Calculated properties

According to LDA, orthorhombic PtNiSi2 [Pmn2_1] has a volume of 13 Å³ per atom.
At the PET-OMAD-S (machine-learned potential) level, PtSn4-type IrSn4 shows a volume of 23 Å³ per atom. Experiment gives IrSn4 (I41/acd) a volume of 22.66 Å³/atom (diffraction).